Simulation summary

VWN2 (#44) by DFT-PBEsol -> theoretical band gap 0.00 eV
antifluorite Na2S (Fm-3m) by DFT-HSE06 -> theoretical band gap 3.54 eV
Ca2SO (#123) by DFT-PBE -> theoretical band gap 2.31 eV
antifluorite Mg2Ge (Fm-3m) by DFT-PBEsol (remark: doubtful: the gap is so narrow that the bands may be crossed or inverted) -> theoretical band gap 0.08 eV [lab value: band gap 0.55 eV (cubic)]
Sr2InTaO6 (#87) by HSE06@PBE -> theoretical band gap 6.13 eV [lab value: Sr2InTaO6 (P21/c): band gap 3.84 eV (powder, diffuse reflectance)]
TiPtSi (#216) by GW (G₀W₀@PBE) -> theoretical band gap 1.32 eV
alpha-scandium by r2SCAN+rVV10 -> theoretical band gap 0.00 eV [lab value: band gap 0 eV (a metal, no gap)]
CdCu2S2 (I4/mmm) by DFT-PBE -> theoretical band gap 0.00 eV
brucite (MgH2O2), +3% biaxial strain in the (0001) plane by HSE06@PBE -> theoretical band gap 6.10 eV
ZB indium monophosphide by GW (G₀W₀@PBE) -> theoretical band gap 1.17 eV [lab value: band gap 1.3 eV (sphalerite)]
Y4P3S (#221) by DFT-PBEsol -> theoretical band gap 0.00 eV
L12 Pt3Sn (Pm-3m), at 4 GPa by revPBE -> theoretical band gap 0.00 eV
InAlN2 (P3m1) by DFT-PBE -> theoretical band gap 1.02 eV [lab value: Al0.5In0.5N (alloy, wurtzite, P63mc): optical gap 2.56 eV (film, sputtered on sapphire, degenerate n-type 10^20-10^21 cm-3, Burstein-Moss shifted)]
rutile-type iridium(IV) oxide by optB88-vdW -> theoretical band gap 0.00 eV [lab value: band gap 0 eV (rutile, metallic, no gap)]
rock-salt calcium monosulfide (#225), -1.6% biaxial strain in the (111) plane by GLLB-SC -> theoretical band gap 4.36 eV [lab value: unstrained CaS (Fm-3m): band gap 4.4 eV]
rock-salt strontium monosulfide, at 8 GPa by DFT-PBE -> theoretical band gap 2.23 eV [lab value: SrS (Fm-3m) at ambient pressure: band gap 4.1 eV (298 K)]
rutile GeO2 (P42/mnm) by DFT-PBE -> theoretical band gap 1.63 eV [lab value: band gap 4.6 eV (rutile)]
half-Heusler MgPdSb by DFT (LDA) -> theoretical band gap 0.00 eV
ScNi2Sn (#225), on the lattice of ScPd2Sn by DFT-r2SCAN -> theoretical band gap 0.00 eV
tetragonal PbTiO3 (P4mm), at 12 GPa by DFT-PBE -> theoretical band gap 1.59 eV
lanthanum scandium oxide (#187), at 6 GPa by MS2 -> theoretical band gap 1.74 eV [lab value: LaScO3 (Pnma) at ambient pressure: band gap 6.0 eV (onset of optical conductivity)]
MgBe2N2 (P-3m1), at 1.5 GPa by PBEsol+D3(BJ) -> theoretical band gap 4.18 eV
GaAlAs2 (P3m1) by PW91 -> theoretical band gap 0.73 eV
antifluorite disodium selenide, -0.5% biaxial strain in the (111) plane by GW (G₀W₀@PBE) -> theoretical band gap 3.57 eV
CaAuSb (#194) by rSCAN -> theoretical band gap 0.00 eV
ZB gallium monoarsenide, +1.5% biaxial strain in the (001) plane by PBE+D3(BJ) -> theoretical band gap 0.30 eV [lab value: unstrained GaAs (sphalerite, F-43m): band gap 1.43 eV (at Γ)]
bct indium metal, +1.5% biaxial strain in the (110) plane by DFT-PBEsol -> theoretical band gap 0.00 eV [lab value: unstrained In (I4/mmm): band gap 0 eV (a metal, no gap)]
alpha-magnesium dihydride (#136), +0.5% uniaxial strain along [110] by AM05 -> theoretical band gap 3.50 eV
KLiTe (#129), at 2 GPa by GW (G₀W₀@PBEsol) -> theoretical band gap 4.16 eV
GaBP2 (P-4m2), at 1.5 GPa by GW (G₀W₀@PBE) -> theoretical band gap 1.07 eV
BaCd3O4 (#221) by DFT-PBEsol -> theoretical band gap 0.00 eV
delafossite silver indium oxide (#166), at 16 GPa by HSE06@PBE -> theoretical band gap 1.75 eV [lab value: AgInO2 (R-3m) at ambient pressure: optical gap 1.9 eV (optical onset)]